Simulation summary

When Pt7Cu (space group Fm-3m) (at 5 gigapascals) is calculated with rMS-RPBEl, the average volume per atom is 14 A^3/atom. As measured, Pt7Cu (Fm-3m) at ambient pressure has a volume of 14.77 Å³/atom (diffraction).
We ran PET-MAD-S 1.6 (machine-learned potential) on ordered Mo3Sn0.5Ge0.5 (space group P4/mmm) and found that its formation enthalpy is 0.2 eV per atom.
We ran DFT (r2SCAN) on NbSn2 (space group P6422) and found that its DOS near EF (about ±0.2 eV) is 0.543 states/eV per atom.
We ran r2SCAN+D3(BJ) on C5P4 (space group R3c) and found that its density is 1.584 g/cm³, its mean nearest-neighbor separation is 1.508 Å, its length of lattice vector a is 9.929 Å, its cell length c is 13.55 Å and its average first-shell bond length around the P site is 1.540 Å.
We ran DFT (r2SCAN) on ordered CoGe0.5Si0.5 (space group Pmma) (in the unit cell of Pt2GeSi) and found that its net spin moment is 0.5 μ_B/atom.
When beryllium selenide (space group P-3m1) is calculated with HSE06+D3, the density is 3.975 g/cm³, the mean nearest-neighbor separation is 2.213 Å, the length of lattice vector a is 3.618 Å, the cell length c is 6.482 Å and the mean distance d_avg of the 4 nearest atoms from the Se site is 2.234 Å. Experimentally, BeSe (sphalerite, F-43m) has a density of 4.315 g/cm³.
We ran vdW-DF-cx on NbSn (space group I4/mmm) and found that its DOS near EF (about ±0.2 eV) is 0.749 states/eV per atom and its mean magnitude of the group velocity on the Fermi surface is 3.491 10⁵ m/s.
We ran rev-vdW-DF2 on hafnium molybdate (space group P-3m1) and found that its calculated energy band gap is 3.3 eV.
When In5Sn2 (space group C2/m) (+1.5% [100] uniaxial strain, lateral dimensions fixed) is calculated with DFT (PBEsol), the E(ε) − E(0) is 0.794 meV/atom and the uniaxial tensile stress (negative in compression) is 1.167 GPa.
When Zr2Mn6B (space group Fm-3m) (collinear up-up-down state) is calculated with DFT (PBEsol), the maximum atom-resolved spin moment is 1.676 μ_B, the energy relative to the solution from a ferromagnetic initial guess is 62.55 meV per Mn atom, the DOS near EF (about ±0.2 eV) is 1.393 states/eV per atom and the spin polarization ratio near the Fermi energy is -15.70 %.
We ran DFT (PBEsol) on VW4Ge3 (space group I4/mcm) (-1.5% biaxial strain in the (001) plane) and found that its E(ε) − E(0) is 10.67 meV/atom and its ⟨σ∥⟩ (tension positive) is -7.845 GPa.
We ran hybrid DFT (HSE06) on Pb6S2SeTe3 (space group Pmmm) ((001) plane strained biaxially by +0.75%) and found that its maximum distance from Pb to its first-shell neighbors is 3.219 Å and its out-of-plane strain normal to (001) is -0.496 %.
When CaBi2ZrO6 (space group R3) is calculated with QSGW, the calculated direct gap Eg,dir is 5.226 eV and the median ħω of optical transitions is 8.374 eV.
We ran rVV10 on C16H24B2P2 (space group P-1) (at 1 GPa) and found that its reciprocal of the direction-averaged inverse hole effective mass is 1.729 m_0.
We ran DFT (PBEsol) on In4SbTe3S (space group Cm) and found that its formation enthalpy is -0.2 eV per atom.
When VMoS2Se2 (space group R3m) is calculated with r2SCAN+D3(BJ), the length of lattice vector a is 3.243 Å, the cell length c is 37.38 Å, the density is 5.399 g/cm³, the mean nearest-neighbor separation is 2.420 Å, the shortest bond length from S to its first coordination sphere is 2.349 Å and the maximum distance from S to its first-shell neighbors is 2.407 Å.